{"compound": "Ga3OCl4", "space_group": "No. 2", "method": "HSE", "computed energy gap [eV]": 4.51}
{"compound": "AgIn3Sb2Te2", "space_group": "P-4m2", "method": "HSEsol", "computed energy gap [eV]": 0.44}
{"compound": "NaCl-type silver(I) iodide", "method": "HSE", "computed energy gap [eV]": 1.87, "measured": "AgI (P63mc): band gap 2.8 eV"}
{"compound": "Cd2ZnBeS4", "space_group": "I-4", "method": "G0W0 with spin-orbit coupling", "computed energy gap [eV]": 3.47}
{"compound": "radium mercury telluride (RaHg2Te3)", "space_group": "No. 63", "method": "r2SCAN+D4", "computed energy gap [eV]": 0.00}
{"compound": "molybdenum ruthenium boride (MoRuB4)", "space_group": "No. 51", "method": "HSE", "computed energy gap [eV]": 0.00}
{"compound": "aluminum selenide (Al3Se4)", "space_group": "No. 164", "method": "r2SCAN+rVV10", "computed energy gap [eV]": 0.00}
{"compound": "KYHf3CN4", "space_group": "No. 186", "method": "HSE", "computed energy gap [eV]": 1.28}
{"compound": "RbTlO2", "space_group": "R-3m", "method": "HSE", "computed energy gap [eV]": 2.03}
{"compound": "In2PS", "space_group": "P4/mmm", "method": "r²SCAN", "computed energy gap [eV]": 0.00}
{"compound": "gadolinium yttrium oxide (Gd5Y3O12)", "space_group": "No. 24", "method": "HSE", "computed energy gap [eV]": 5.30}
{"compound": "TiGeO3", "space_group": "No. 148", "method": "r2SCANh", "computed energy gap [eV]": 1.90}
{"compound": "indium tin molybdenum sulfide (In3Sn2Mo2S4)", "space_group": "No. 166", "method": "r2SCAN+rVV10", "computed energy gap [eV]": 0.00}
{"compound": "LiZnGaO3", "space_group": "C222", "method": "HSE", "computed energy gap [eV]": 3.87}
{"compound": "LiSr6CoTa4O18", "space_group": "No. 147", "method": "HSE", "computed energy gap [eV]": 4.48}
{"compound": "ruthenium osmium beryllium germanide (RuOsBe2Ge2)", "space_group": "No. 99", "method": "HSE", "computed energy gap [eV]": 0.65}